First-principles data

Task: estimate the HSE06 result for NiTi2Si in P4/mmm.
Answer: atomic volume 13.6 Å³/atom

Task: estimate the rVV10 result for BiRhI6 in C2 (-2.25% uniaxial strain along [100], other dimensions held) (remark: without LO-TO splitting).
Answer: top zone-centre optical mode 189 cm-1

Task: estimate the r2SCAN result for ScHg2CuTe4 in Cm.
Answer: lowest optical-branch frequency at the BZ center (negative for an imaginary mode) 16.82 cm-1

Task: estimate the SevenNet-l3i5 (machine-learned potential) result for lead niobate in C2/m.
Answer: atomic volume 15.5 Å³/atom
When PbNb2O6 (R3m) is measured, the volume is 13.62 Å³/atom (diffraction).

Task: estimate the r2SCAN result for BiYO3 in R-3 (at 2 GPa) (remark: without LO-TO splitting).
Answer: top zone-centre optical mode 573 cm-1

Q: What does PBEsol give for BeSiP2 in Pna21?
A: The bulk modulus B_0 is 98 GPa.

Task: estimate the HSE06 result for TiHfN2S in I4mm (-0.5% biaxial strain in the (001) plane).
Answer: length of lattice vector a 3.850 Å, c 12.20 Å, density 5.260 g/cm³, average nearest-neighbor distance ⟨d_NN⟩ 2.082 Å, minimum first-shell coordination distance d_min of Ti 2.029 Å and longest Ti bond length in the first coordination shell 2.229 Å

Task: estimate the SevenNet-l3i5 (machine-learned potential) result for Pb2MgSe3 in P-3m1.
Answer: E_f -0.75 eV atom⁻¹

Q: What does SevenNet-l3i5 (machine-learned potential) give for KB2BiO6 in R-3?
A: The G_Hill is 24.96 GPa, the E_VRH is 63.09 GPa, the C11 is 121.4 GPa, the C12 is 31.65 GPa, the C13 is 26.06 GPa and the C33 is 43.00 GPa.

Q: What does mTASK give for ordered AgIn0.5Ga0.5O2 in P-3m1?
A: The conduction-band effective mass is 0.32 m₀.

Q: What does HSE06 give for ordered Cd0.5Zn0.5Te in Pmm2 (-2% biaxial strain in the (001) plane)?
A: The calculated band gap is 1.74 eV.

Task: estimate the SevenNet-0 (machine-learned potential) result for ScAuTe2 in R-3m (remark: without LO-TO splitting).
Answer: top zone-centre optical mode 198 cm-1

Q: What does WC give for AlCuPdRh in F-43m (at 3 GPa)?
A: The atomic volume is 13.0 Å³/atom.

Q: What does r2SCAN give for NbTiHfN3 in I4mm?
A: The E_f is -1.66 eV atom⁻¹.

Q: What does PBEsol give for B5P2AsSb2 in R3m?
A: The bulk modulus B_0 is 131 GPa.

Task: estimate the PET-OMat-S (machine-learned potential) result for InNbZr in I4mm (remark: doubtful: the cell is unstable against strain in DFT).
Answer: G_Hill 29.48 GPa, E_VRH 81.04 GPa, C11 129.9 GPa, C12 123.2 GPa, C13 80.55 GPa and C33 145.1 GPa